[DFT (LDA)] Ga3B5N6P2 (P3m1, trigonal) (remark: doubtful: the gap is so narrow that the bands may be crossed or inverted): calculated Eg = 0.02 eV
[HSE06@PBE] B4AlSbAs4 (Cm, monoclinic), +3% [010]/[001] shear strain: calculated Eg = 1.19 eV
[r²SCAN0] HfTiO4 (P4/nbm), started as P4/nbm: calculated Eg = 5.84 eV; vs measured: HfTiO4 (orthorhombic, Pbcn): optical gap 3.42 eV (film, annealed, indirect allowed transition, XPS Hf:Ti 0.38:0.62, optical absorption)
[PBEsol+D3(BJ)] Be4SeS3 (P-43m, cubic): calculated Eg = 3.75 eV
[SCAN] ZnTe (zinc telluride) (F-43m, cubic), biaxially strained by +2.25% in the (001) plane, cell otherwise fixed: calculated Eg = 1.39 eV; vs measured: unstrained ZnTe (F-43m): band gap 2.3 eV (bulk)
[HSE06@PBE] zirconium ruthenium nitride ZrRuN2 (R-3m, rhombohedral), [11-20] axis strained uniaxially by -1.5%: calculated Eg = 1.53 eV
[PBE0@PBE] CdI2 (cadmium(II) iodide), 2D slab: calculated Eg = 4.16 eV
[r²SCANh] Li3VO4 (lithium orthovanadate) (Pmn21, orthorhombic), [010] axis strained uniaxially by -1.6%: calculated Eg = 5.21 eV; vs measured: unstrained Li3VO4 (Pmn21): optical gap 3.87 eV (single crystal, UV-visible transmission edge)
[DFT (LDA)] iron cobalt boride FeCoB2 (P21/m, monoclinic), +3% strain along [100], no Poisson relaxation: calculated Eg = 0.00 eV
[HSE06@PBE] CdAs2O6 (cadmium metaarsenate) (P-31m, trigonal), under biaxial strain of +1.5% in the (0001) plane: calculated Eg = 3.64 eV
[r²SCAN+rVV10] MoTiSe3Te (P21/m, monoclinic), constrained to the HfTiSe3Te lattice: calculated Eg = 0.00 eV
[DFT (LDA)] GaB2N3 (Imm2, orthorhombic), under biaxial strain of +1.6% in the (001) plane: calculated Eg = 2.96 eV
[revPBE] Hf3TiO8 (P2/m): calculated Eg = 2.33 eV
[HSE06@PBE] pyrite-type CdS2 (Pa-3): calculated Eg = 2.14 eV
[DFT-PBEsol] Ta2NbW3 (Cmmm), -1% biaxial strain in the (001) plane: calculated Eg = 0.00 eV
[DFT-r2SCAN] BiFeO3 (R3c), +2% biaxial strain in the (10-10) plane: calculated Eg = 0.00 eV
[DFT-PBEsol] Ga4Al2P3Sb3 (Pm, monoclinic): calculated Eg = 0.00 eV
[DFT-PBEsol] Ir-Rh compound IrRh (P-3m1, trigonal), constrained to the IrPt lattice: calculated Eg = 0.00 eV
[DFT (LDA)] AuCu3O8 (Amm2), at 2 GPa (remark: doubtful: it relaxed to a cell whose proportions differ from the given one's by over 8%): calculated Eg = 0.00 eV
[DFT-PBEsol] titanium tantalum niobium carbide Ti3TaNb2C6 (P-6, hexagonal), constrained to the V3TaNb2C6 lattice: calculated Eg = 0.00 eV
[DFT-PBEsol] lead zirconium hafnium oxide Pb2ZrHfO6 (Pmm2, orthorhombic), constrained to the Pb2ZrTiO6 lattice: calculated Eg = 2.13 eV
[GW (G0W0 from LDA)] indium aluminum antimonide InAlSb2 (P-4m2, tetragonal), [001] axis strained uniaxially by +0.8%: calculated Eg = 1.01 eV
[DFT-PBEsol] Nd-Pt compound NdPt5 (P6/mmm, hexagonal): calculated Eg = 0.00 eV
[HSE06@PBE] strontium tin iodide Sr3SnI8 (P3m1, trigonal): calculated Eg = 2.59 eV
[rVV10] ScPbAsI2 (P-6m2, hexagonal): calculated Eg = 0.73 eV
[DFT-PBEsol] Mn-Pt-Pd-Ni compound MnPtPdNi (Pmmm, orthorhombic), +5.4% [001]/[100] shear strain: calculated Eg = 0.00 eV
[DFT-PBEsol] Co-Cu compound Co2Cu (P-3m1, trigonal), under biaxial strain of +1.5% in the (0001) plane: calculated Eg = 0.00 eV
[DFT-PBEsol] tungsten molybdenum nitride WMoN (Imma, orthorhombic): calculated Eg = 0.00 eV
[AM05] hexagonal Laves phase HfAl2: calculated Eg = 0.00 eV
[DFT-r2SCAN] ZrSiO4 (zirconium orthosilicate) (Cm, monoclinic): calculated Eg = 5.44 eV; vs measured: ZrSiO4 (I41/amd): band gap 7.1 eV (estimate from synchrotron-excited luminescence spectra)
[DFT (LDA)] Ge2BiSb3Te8 (Cm, monoclinic): calculated Eg = 0.24 eV
[WC] cobalt palladium germanide CoPdGe (P4/nmm, tetragonal): calculated Eg = 0.00 eV